Calculations on face-centered cubic molybdenum with DFT-PBE yield a D(E) averaged from about 0.2 eV below to about 0.2 eV above E$_F$ of 1.305 states/eV per atom and a ⟨v$_F$⟩ of 5.301 10⁵ m/s. With DFT-PBEsol, we obtain for PZT 50/50 (space group Pmm2, no. 25) (ε$_{biax}$ = +1% in the (001) plane, all other strains zero) (remark: doubtful) a CBM effective mass of 1.06 m_e. In the lab, ZrO2 (phase not stated) shows a band gap of 5.8 eV. With RPBE, we obtain for anatase-type ZrO2 (space group I41/amd) a computed band gap of 3.95 eV. Calculations on B6N5P (space group Cm) with GFN1-xTB (tight binding) yield a CBM effective mass of 1.51 m_e. Calculations on ZnB₄Sn (space group #47) (at 4 GPa) with PW91 yield a D(E) averaged from about 0.2 eV below to about 0.2 eV above E$_F$ of 0.187 states/eV per atom. Calculations on w-BN (space group P63mc) (-1% biaxial strain in the (11-20) plane) with PET-OMat-S (machine-learned potential) yield an energy relative to the unstrained structure of 3.752 meV per atom and an average in-plane stress (σ$_{xx}$ + σ$_{yy}$)/2 (tensile > 0) of -10.34 GPa. Calculations on SnSrO$_2$ (space group R3m, no. 160) with MACE-MPA-0 (machine-learned potential) yield a cell volume per atom of 19.2 Å^3/atom. Calculations on Ba2PCl (space group R-3m) (+0.8% uniaxial strain along [11-20]) with WC yield a computed band gap of 1.04 eV. With DFT-r2SCAN, we obtain for AlIn$_2$Sb$_2$As (space group P3m1, no. 156) (biaxial ε$_∥$ = -1.2%, (0001) plane) (remark: without LO-TO splitting) a highest phonon wavenumber at q = 0 (without LO–TO splitting) of 351 cm-1. Calculations on Mo$_4$S$_4$SeTe$_3$ (space group Pm, no. 6) with r2SCAN+D3(BJ) yield a cell volume per atom of 21.4 Å^3/atom. When K (Im-3m) is measured, the volume is 71.77 Å³/atom (66 K, diffraction). With DFT-PBE, we obtain for face-centered cubic potassium metal a cell volume per atom of 63.3 Å^3/atom. Calculations on Sr3SiSe (space group P3m1) with DFT-PBEsol yield a cell volume per atom of 33.1 Å^3/atom. Calculations on GeSn$_4$S$_2$Te$_3$ (space group I4mm, no. 107) with HSEsol yield a computed smallest valence-to-conduction band gap at the same k-point of 0.376 eV. Calculations on Sn$_2$PbBaO$_6$ (space group Pm, no. 6) with DFT-PBE yield a direction-averaged hole mass m$_h$ (harmonic mean) of 1.311 m_e. With DFT (LDA), we obtain for CoRu$_3$ (space group Pmm2, no. 25) (remark: doubtful) a ⟨v$_F$⟩ of 3.526 10⁵ m/s. With DFT-r2SCAN, we obtain for PtGe$_3$Se$_3$Te (space group P4/mmm, no. 123) (uniaxial strain ε = +1% along [110]) (remark: doubtful) a D(E) averaged from about 0.2 eV below to about 0.2 eV above E$_F$ of 0.222 states/eV per atom. With MACE-MPA-0+D3(BJ) (machine-learned potential), we obtain for Sc$_4$ZnCdO$_8$ (space group F$\bar{4}$3m, no. 216) a cell volume per atom of 12.5 Å^3/atom. With DFT-PBE, we obtain for Ni$_2$Pt$_2$Co$_2$FeMn (space group P4/mmm, no. 123) (biaxial ε$_∥$ = +1.2%, (001) plane) a D(E) averaged from about 0.4 eV below to about 0.4 eV above E$_F$ of 0.973 states/eV per atom, a spin polarisation in the vicinity of the Fermi level of -25.41 %, a maximum site-projected spin moment of 3.265 Bohr magnetons, an energy relative to the unstrained structure of 2.245 meV per atom and an average in-plane stress (σ$_{xx}$ + σ$_{yy}$)/2 (tensile > 0) of 2.406 GPa. With DFT-PBEsol, we obtain for ScP2S4I (space group P4/mmm) (at 1.5 GPa) a D(E) averaged from about 0.2 eV below to about 0.2 eV above E$_F$ of 0.277 states/eV per atom. Calculations on In2GaAsSb2 (space group Imm2) (+1.2% biaxial strain in the (010) plane) with DFT-r2SCAN yield a length of lattice vector a of 4.474 Å, a lattice constant b of 13.24 Å, a unit-cell parameter c of 6.332 Å, a volumetric mass density of 5.470 g/cc, a mean nearest-neighbour distance of 2.637 Å and a minimum first-shell distance around In of 2.658 Å. Calculations on Al$_2$CuTi (space group P4/mmm, no. 123) with DFT-PBEsol yield a frequency of the lowest Γ-point optical mode (negative values denote imaginary frequencies) of 163.0 cm-1. With RPBE, we obtain for Fe$_2$LaBaO$_6$ (space group Fm$\bar{3}$m, no. 225) (AFM, alternating (111) planes) a D(E) averaged from about 0.2 eV below to about 0.2 eV above E$_F$ of 0.306 states/eV per atom, a maximum site-projected spin moment of 3.326 Bohr magnetons and a total energy with respect to the ferromagnetically initialised solution of 127.9 meV per Fe atom. Calculations on MoBaS$_3$ (space group P6$_3$/mmc, no. 194) (biaxial ε$_∥$ = -0.8%, (11$\bar{2}$0) plane) with DFT-PBEsol yield an out-of-plane strain normal to (11$\bar{2}$0) of 0.606 %. With DFT-PBEsol, we obtain for Ti$_3$HfO$_8$ (space group C2/m, no. 12) (biaxial ε$_∥$ = +4.5%, (100) plane) an energy relative to the unstrained structure of 43.45 meV per atom and an average in-plane stress (σ$_{xx}$ + σ$_{yy}$)/2 (tensile > 0) of 14.41 GPa. When unstrained InP (zincblende, F-43m) is measured, the highest zone-centre phonon is 308.2 cm⁻¹ (4.2 K, quoted from earlier work). Calculations on indium(III) phosphide (shear strain of +1.2% between the [110] and [001] directions) with DFT-r2SCAN (remark: without LO-TO splitting) yield a highest phonon wavenumber at q = 0 (without LO–TO splitting) of 297 cm-1. With AM05, we obtain for NbTaCs$_2$O$_6$ (space group P4/mmm, no. 123) an E$_{form}$ of -2.29 eV/atom. With PBE+D3(BJ), we obtain for ZnCdCl$_4$ (space group C2/m, no. 12) (shear strain of +4.5% between the [010] and [001] directions) an energy relative to the unstrained structure of 2.999 meV per atom and a τ$_{shear}$ of 0.928 GPa. With PW91, we obtain for AuPd (space group R$\bar{3}$m, no. 166) (biaxial ε$_∥$ = -0.5%, (0001) plane) a D(E) averaged from about 0.2 eV below to about 0.2 eV above E$_F$ of 0.614 states/eV per atom and a ⟨v$_F$⟩ of 5.405 10⁵ m/s. In the lab, unstrained SrTiO3 (perovskite) shows a band gap of 3.2 eV (approximate value). Calculations on strontium titanium oxide (space group P4mm, no. 99) (ε$_{biax}$ = +1.6% in the (001) plane, all other strains zero) with DFT-HSE06 yield a computed band gap of 3.29 eV. With DFT-r2SCAN, we obtain for Cu$_3$TeS$_3$Cl (space group R3m, no. 160) a computed band gap of 0.89 eV. Calculations on Al$_2$GaSbAs$_2$ (space group I$\bar{4}$m2, no. 119) (at a pressure of 6 GPa) with DFT-PBE yield a computed band gap of 1.06 eV. With DFT-PBE, we obtain for ZrHf$_6$N$_7$ (space group C2/m, no. 12) a computed band gap of 0.00 eV.